PBE gives La₂Au₂Sn (space group P4/mbm) a volume of 27.1 Å³ per atom.
r²SCAN+rVV10 predicts that Li₄CaEuPb₂ (space group P4/mmm) has a volume of 21.7 Å³ per atom.
r²SCAN+rVV10 gives FeRhSb5Se (space group P1) a volume of 23.2 Å³ per atom.
PBEsol gives InSb (space group Pa3̄) a volume of 31.2 Å³ per atom. Measurements on InSb (F-43m) find a volume of 34.12 Å³/atom (diffraction).
r²SCAN+U gives NaMgFeF6 (space group Imma) a volume of 15.0 Å³ per atom.
PBE gives BaCu2TiS4 (space group Ama2) a volume of 22.5 Å³ per atom.
PBE predicts that K₂TiF₆ (space group P3̄m1) has a volume of 15.7 Å³ per atom. Measurements on it find a volume of 14.63 Å³/atom (diffraction).
r2SCAN predicts that Ba₄CuO₆ (space group I4/mmm) has a volume of 17.2 Å³ per atom.
HSE06 predicts that La₄O₄Te₃ (space group Amm2) has a volume of 23.3 Å³ per atom.
PBEsol predicts that SrLu2O4 (space group Pnma) has a volume of 13.7 Å³ per atom.
r²SCAN+U gives RaBaFeWO6 (space group Cccm) a volume of 13.9 Å³ per atom.
r2SCAN gives CaSc₂HfO₆ (space group R3) a volume of 12.4 Å³ per atom.
r2SCAN gives Sc2Co2Sn (space group P4/mbm) a volume of 17.2 Å³ per atom.
PBE gives LuGeSi (space group I4₁/amd) a volume of 19.4 Å³ per atom.
r2SCAN gives Mg₄Pd₃Bi (space group P4/mmm) a volume of 17.9 Å³ per atom.
r²SCAN+rVV10 predicts that NdC₄SeI (space group P3̄m1) has a volume of 21.6 Å³ per atom.
r2SCAN gives nadorite (PbSbO₂Cl) a volume of 19.0 Å³ per atom. Experiment gives it a volume of 18.69 Å³/atom (diffraction).
PBE predicts that Li₂NiBN (space group Cmcm) has a volume of 10.4 Å³ per atom.
r²SCAN+rVV10 predicts that Tl3SbTeSe2 (space group P31) has a volume of 31.8 Å³ per atom.
r2SCAN predicts that BaAl₂O₄ (space group P2₁2₁2₁) has a volume of 14.9 Å³ per atom. Experimentally, BaAl2O4 (P6322) has a volume of 14.88 Å³/atom (diffraction).
r²SCAN+D3 predicts that Zr2OsPtSb2 (space group Pmn21) has a volume of 21.2 Å³ per atom.
r²SCAN+rVV10 gives RbOH (space group Cmc2₁) a volume of 15.2 Å³ per atom.
r2SCAN gives NbRuGe (space group Pnma) (no spin) a volume of 15.5 Å³ per atom.
r2SCAN gives PbPtTe (space group Pca2₁) a volume of 24.7 Å³ per atom.